Computed values

Task: estimate the HSE12s result for VSn intermetallic (space group No. 139).
Answer: N(E) within ~0.2 eV of E$_{F}$ 0.382 states/eV per atom and average electron speed at the Fermi level 5.991 10⁵ m/s

Task: estimate the PET-MAD-S 1.6+D3(BJ) (machine-learned potential) result for WMoS4 (space group Pc).
Answer: V/N 17.8 Å³/atom

Q: What does PET-OMat-S+D3(BJ) (machine-learned potential) give for a Se dopant on a S site (site 4 of 5) in ordered GaTe$_{0.375}$S$_{0.625}$ (space group No. 1) (1 of 10 replaced)?
A: The substitution energy E$_{sub}$ is 0.21 eV.

Q: What does r2SCAN give for the (100) surface plane of Ca$_{2}$Pt$_{2}$Sn intermetallic (space group No. 71) (thickness t = 6.7 Å)?
A: The avg. NN distance r$_{NN}$ is 2.745 Å, the separation of the film's two opposite outermost atomic planes is 4.393 Å and the shortest interatomic distance is 2.580 Å.

Q: What does HSE06 give for the (001) surface of UB2C (space group Pmma) (8.1 Å film)?
A: The vacuum work function is 4.58 eV.

Task: estimate the r2SCAN result for a Ti dopant on an Y site (16-fold site) in Y$_{3}$Zn$_{2}$Al$_{7}$ intermetallic (space group No. 12) (1 of 9 replaced).
Answer: lattice parameter along the a axis 9.498 Å, b 5.482 Å, lattice parameter c 9.105 Å, avg. dopant–NN distance (16 neighbors) 3.209 Å and relative variation of the volume per atom -1.801 %

Task: estimate the optB88-vdW result for neutral interstitial H in NbPdGe (niobium palladium germanide) (space group No. 189) (27-atom supercell, referenced to the pure elements) (remark: doubtful: it includes the strain energy of another functional's geometry).
Answer: defect formation enthalpy ΔH$_{f}$ 0.50 eV

Q: What does HSE06 give for orthorhombic Ba4AsBr5 (space group Immm)?
A: The calculated E$_{gap}$ is 2.24 eV.

Task: estimate the r2SCAN result for a neutral N vacancy (2-fold site) in HPN2 (space group P212121) (32-atom cell).
Answer: calculated maximum bandgap in the neighbourhood of the Fermi energy 1.724 eV and calculated energy separation between the highest filled and lowest empty states 0.999 eV

Q: What does r²SCAN+rVV10 give for a N dopant on an O site in MoOCl$_{3}$ (space group No. 5) (1 of 6 replaced)?
A: The substitution energy E$_{sub}$ is 2.81 eV.

Q: What does AM05 give for Ni3C (space group R-3c)?
A: The N(E) within ~0.4 eV of E$_{F}$ is 0.633 states/eV per atom.

Q: What does SCAN+rVV10 give for D022 VPt3 (space group I4/mmm)?
A: The magnetic moment per atom is 0.25 μ_B/atom.
As measured, VPt3 (I4/mmm) has a saturation moment per atom of 0.025 μB (4.2 K, high-field magnetization to 150 kOe).

Q: What does PBEsol give for BeCd$_{2}$HgTe$_{4}$ (beryllium cadmium mercury telluride) (space group No. 121)?
A: The K$_{0}$ is 46 GPa.

Task: estimate the PET-MAD-S 1.6+D3(BJ) (machine-learned potential) result for ordered InAs$_{0.375}$Sb$_{0.625}$ (space group No. 8).
Answer: V/N 31.9 Å³/atom

Task: estimate the PBEsol result for the (10-10) surface of kotulskite (PdTe) (space group P63/mmc) (10.8 Å film).
Answer: surface energy γ 0.56 J/m^2

Task: estimate the PBEsol result for RuPt$_{2}$NiAl$_{4}$ intermetallic (space group No. 139).
Answer: N(E) within ~0.4 eV of E$_{F}$ 0.334 states/eV per atom